How well do first-principles methods describe YbFe2Ge2 (I4/mmm)?

Debye temperature
- calculated, r²SCAN: 298 K
- measured: 253 K (calorimetric, T^3 term of the heat capacity)

Lattice constant a
- calculated, r²SCAN: 3.898 Å
- calculated, GGA-PBEsol: 3.857 Å
- measured: 3.924 Å (CeAl2Ga2 type)
- measured: 3.936 Å (powder XRD)

Lattice constant c
- calculated, GGA-PBEsol: 10.37 Å
- calculated, r²SCAN: 10.92 Å
- measured: 10.455 Å (powder XRD)
- measured: 10.503 Å (CeAl2Ga2 type)

Band gap
- calculated, HSE: 0.00 eV
- calculated, HISS: 0.00 eV
- calculated, GGA-PBEsol: 0.00 eV
- calculated, r²SCAN: 0.00 eV
- measured: 0 eV (a metal, no gap)

Bulk modulus
- calculated, r²SCAN: 92.6 GPa
- measured: 161 GPa (powder, 295 K, synchrotron XRD in a diamond anvil cell to 53 GPa)